Co3NiAl4 (space group R3) was studied in PET-OMat-S (machine-learned potential), where its V/N equals 12.2 Å^3/atom.
PdReS$_{4}$ (space group Imma, orthorhombic) was studied in DFT-PBEsol, where its V/N equals 19.1 Å^3/atom.
Ga$_{4}$ScAlN$_{6}$ (space group Cm, monoclinic) was studied in DFT-PBE, where its V/N equals 12.0 Å^3/atom.
β-tin-type indium monoantimonide was studied in DFT (LDA), where its V/N equals 26.1 Å^3/atom. As measured, InSb (F-43m) has a volume of 33.85 Å³/atom (diffraction).
Within DFT-r2SCAN, YCd$_{4}$BiO$_{4}$ (space group P4/mmm, tetragonal) is found to have a V/N of 18.4 Å^3/atom.
Within PET-OMat-S (machine-learned potential), cubic BaZrO3 (space group Pm-3m) (at 8 GPa, started as R3m) is found to have a V/N of 14.5 Å^3/atom. When BaZrO3 (Pm-3m) at ambient pressure is measured, the volume is 14.73 Å³/atom (diffraction).
Within DFT-PBEsol, ZrAgZnC$_{2}$ (space group I$\bar{4}$m2, tetragonal) is found to have a V/N of 18.4 Å^3/atom.
Ga$_{3}$NAs$_{2}$ (space group I$\bar{4}$m2, tetragonal) was studied in CHGNet 0.3.0+D3(BJ) (machine-learned potential), where its V/N equals 18.4 Å^3/atom.
Li4VO4F (space group Cc) was studied in PBE+U, where its V/N equals 11.5 Å^3/atom.
Within DFT-PBEsol, RbYCdN$_{2}$ (space group Pm, monoclinic) is found to have a V/N of 23.8 Å^3/atom.
Within WC, Mo$_{6}$CoCu (space group Pm$\bar{3}$, cubic) is found to have a V/N of 14.3 Å^3/atom.
ordered CoNiGe$_{0.5}$Si$_{1.5}$ (space group Pm, monoclinic) was studied in MACE-MPA-0 (machine-learned potential), where its V/N equals 12.2 Å^3/atom.